First-principles data

With MACE-MPA-0 (machine-learned potential), we obtain for ZrAgCu (space group P-6m2) a volume of 17.4 A^3/atom.
Calculations on CF₂N₂Sr₂ (space group P3̄m1) (uniaxial strain ε = -0.5% along [11̄00]) with optPBE-vdW yield a volume of 17.2 A^3/atom.
Calculations on SnGe (space group P-6m2) (-2% uniaxial strain along [0001]) with PET-OMat-S (machine-learned potential) yield a volume of 29.7 A^3/atom.
Calculations on BaNi₂Si₂ (space group C2/m) with MACE-MPA-0 (machine-learned potential) yield a volume of 20.2 A^3/atom. When BaNi2Si2 (Cmcm) is measured, the volume is 19.70 Å³/atom (diffraction).
Calculations on Cu4SiGeS4Te2 (space group Cm) with MACE-MPA-0 (machine-learned potential) yield a volume of 21.1 A^3/atom.
With DFT (PBEsol), we obtain for AuKPRb (space group P2₁/m) a volume of 28.7 A^3/atom.
With SCAN+rVV10, we obtain for ordered Cu₃In₀.₅Ga₀.₅ (space group P6̄m2) a volume of 12.6 A^3/atom.
Calculations on CdSiP2 (space group I-42d) (at 2 GPa) with DFT (PBEsol) yield a volume of 20.5 A^3/atom.
Calculations on AgIrTi₄ (space group P4/mmm) (at a pressure of 2 GPa) with DFT (PBEsol) yield a volume of 15.7 A^3/atom.
With r2SCAN meta-GGA, we obtain for Ga₂P₄SiZn (space group I4̄2m) a volume of 19.6 A^3/atom.
Calculations on ordered YSi₀.₅Ge₀.₅ (space group Amm2) with r2SCAN meta-GGA yield a volume of 22.2 A^3/atom.
Calculations on KZn2AlS4 (space group I-42m) with PET-MAD-S 1.6 (machine-learned potential) yield a volume of 22.2 A^3/atom.
With SCAN+rVV10, we obtain for PtS₃Se₃Ta₂ (space group P3m1) a volume of 20.8 A^3/atom.
With DFT (PBEsol), we obtain for MoP (space group Cmcm) a volume of 13.7 A^3/atom. In experiments on MoP (P-6m2), the volume is 14.35 Å³/atom (diffraction).
Calculations on YPdP (space group P63/mmc) (+3% biaxial strain in the (0001) plane) with HSE06 hybrid DFT yield a volume of 19.3 A^3/atom.
Calculations on Pt₃VZn₂ (space group P4/mmm) with AM05 yield a volume of 13.9 A^3/atom.